| Compound | Space group | System | expt. | Theory | Calculated E$_{gap}$ [eV] |
|---|---|---|---|---|---|
| SrPdCu$_4$ | No. 187 | -0.75% biaxial strain in the (0001) plane | - | HSE06 | 0.0 |
| cerium disilicide | No. 141 | on the lattice of PuSi2 | unstrained CeSi2 (I41/amd): band gap = 0 eV (a metal, no gap) | HISS | 0.0 |
| NaCrSe$_2$ | No. 164 | - | - | PBEsol+DMFT | 1.2 |
| SnSi$_5$Ge$_6$ | No. 156 | - | - | sX-LDA | 0.0 |
| K3SeF | Pm-3m | - | - | r2SCAN | 2.9 |
| ZrTiS$_4$ | No. 10 | -1.5% biaxial strain in the (100) plane | - | HSE06+D3 | 0.9 |
| alpha-boric oxide | No. 152 | started as P3121 | band gap = 9.0 eV (α, hexagonal) | SCAN | 7.3 |
| Rb$_4$CdAs$_2$ | No. 166 | on the lattice of K4CdAs2 | - | GW (G0W0 from HSE06) | 1.8 |
| CoSn$_4$ | No. 125 | +1% biaxial strain in the (001) plane, other dimensions held | - | HISS | 0.0 |
| NaCuCdS$_2$ | No. 156 | at 6 GPa | - | DSH | 2.2 |
| CdPb$_2$SnS$_4$ | No. 12 | - | - | r2SCAN | 0.8 |
| K$_2$HfHF$_5$ | No. 38 | at 16 GPa | - | LDA | 5.3 |